Simulation summary

compound	symmetry	case	theory	result	experimental value
rock-salt KBr	Fm-3m	-	r2SCAN+rVV10	formation energy -1.98 eV atom⁻¹	formation enthalpy = -393.9 kJ/mol (compiled standard enthalpy)
LaRhHg	P-62m	(10-10) surface	r2SCAN	E_vac − EF 3.06 eV	-
Sc2V3O8	C2/m	-	HSE06	magnetic moment per atom 0.00 μB/atom	-
SiF4	I-43m	-	r2SCAN	bulk elastic modulus 8 GPa	-
Cu5O2(AsO4)2	P-1	-	r2SCAN, from the elastic constants	longitudinal elastic wave velocity of the polycrystalline aggregate 5.33 km s⁻¹; transverse elastic wave velocity vt of the polycrystalline material 2.86 km s⁻¹; θD from the elastic constants Cij 403 K	-
Co4YB	P6/mmm, hexagonal	-	r2SCAN	shear modulus G 77 GPa; E 200 GPa	-
Ti5MgN6	C2/m, monoclinic	-	r2SCAN+DMFT at 600 K, paramagnetic	m*/m_DFT from DMFT 1.18; γ per formula unit (DMFT) 11.5 mJ/(mol K²); equal-time local moment from DMFT 1.398 Bohr magnetons; local magnetic moment at long times in dynamical mean-field theory 0.09 Bohr magnetons; DMFT-calculated electronic gap of the paramagnet 0.0 eV	-
damiaoite (In2Pt)	-	compare: mixture	LDA	volume V calculated within the local density approximation (LDA) 20.96 Å3/atom; LDA formation energy -0.505 eV atom⁻¹	volume = 21.37 Å³/atom (diffraction)